Simulation summary

At the HSE06@PBE level, a (11-20)-oriented surface of rhombohedral ordered Hg0.5Zn0.5S in #160 (slab thickness = 4.0 Å) shows a calculated band gap Eg of 2.8 eV.

At the HSE06 hybrid DFT level, a 2D sheet of monoclinic ScBi2SbSe2Te4 in #6 (thickness of 2 layers) shows a calculated band gap Eg of 1.2 eV.

At the DFT-LDA level, a 2D sheet of PtPdBr2Cl2 shows a calculated band gap Eg of 1.2 eV.

At the r2SCAN meta-GGA level, a 2D sheet of orthorhombic ordered W0.5Mo0.5Te2 in #31 (number of layers: 1) shows a calculated band gap Eg of 0.0 eV.

At the HSEsol level, a 2D sheet of rhombohedral ZrNCl in #166 (thickness of 2 layers) shows a calculated band gap Eg of 2.8 eV. Experimentally, bulk ZrNCl (R-3m) has a band gap of 2.5 eV.

At the DFT (PBE) level, VCrO4-III shows a calculated band gap Eg of 0.6 eV. When VCrO4 (Cmcm) is measured, the band gap is 2.62 eV (orthorhombic VCrO4-type (phase III), powder, 300 K, optical absorption).

At the r2SCAN meta-GGA level, SnGeSi2O8 in Pm shows a calculated band gap Eg of 3.1 eV.

According to HSE06@PBE, Mo4S5Te2Se in Pm has a calculated band gap Eg of 0.8 eV.

According to DFT (PBEsol), a (101)-oriented surface of tetragonal Th3Si2 in #127 (slab thickness = 7.3 Å) has a calculated band gap Eg of 0.0 eV.

According to WC, a 2D sheet of Mo3SeS5 has a calculated band gap Eg of 1.6 eV.

According to HSE06 hybrid DFT, a (001)-oriented surface of VO2(R) (slab thickness = 4.2 Å) has a calculated band gap Eg of 1.9 eV. In experiments on bulk VO2 (phase not stated), the band gap is 0.6 eV (approximate value).

At the DFT-LDA level, rhombohedral ordered Ga0.4In0.6As in #160 shows a calculated band gap Eg of 0.0 eV.